Calculated properties

Within DFT-r2SCAN, D022 TaAl3 is found to have a formation energy of -0.37 eV/atom. Experimentally, TaAl3 (I4/mmm) has a formation enthalpy of -26.1 kcal/mol, or -0.283 eV/atom (298 K). Within LAK, rhombohedral NaBO2 (space group R-3c, no. 167) is found to have a calculated band gap of 4.92 eV. Within DFT-HSE06, monoclinic TaNi3 is found to have a formation energy of -0.30 eV/atom. Within optB86b-vdW, Y5Pb3 (space group P63/mcm) is found to have a lattice constant a of 8.989 Å and a lattice constant c of 6.582 Å. monoclinic Ba2ZnV2O8 (space group P21/c, no. 14) (r2SCAN-optimized structure) was studied in r²SCAN with independent particles and HSE06's gap, where absorption reaches 1 per μm, where its calculated optical gap equals 5.19 eV. Within rev-vdW-DF2, Nd2Zr2O7 (space group Fd-3m) is found to have a formation energy of -3.63 eV/atom. Experimentally, it has a formation enthalpy of -4122 kJ/mol (298 K). Within DFT-r2SCAN, LiZnN (space group F-43m) is found to have a formation energy of -0.38 eV/atom. In experiments on it, the formation enthalpy is -137 kJ/mol (powder, high-temperature oxide melt drop solution calorimetry). Within r²SCAN+D4, orthorhombic CrSb2 (space group Pnnm, no. 58) is found to have a formation energy of -0.11 eV/atom. Within vdW-DF3-opt2, hexagonal LaCu2 (space group P6/mmm, no. 191) is found to have a lattice constant a of 4.308 Å and a lattice constant c of 3.804 Å. As measured, LaCu2 (P6/mmm) has a = 4.345, c = 3.819 Å (diffraction). L12 FePd3 was studied in OFR2, where its spin moment of Fe equals 3.38 μB and its spin moment of Pd equals 0.36 μB. In the lab, it shows an ordered moment of 2.86 μB (Cu3Au type, for Fe) and an ordered moment of 0.47 μB (for Pd, neutron diffraction). Within r²SCANh, SrMg3SiN4 (space group I41/a) is found to have a formation energy of -1.19 eV/atom. Within HSEsol, cubic HfRh (space group Pm-3m, no. 221) is found to have a volume of 16.9 Å³/atom. When it is measured, the volume is 16.80 Å³/atom (diffraction).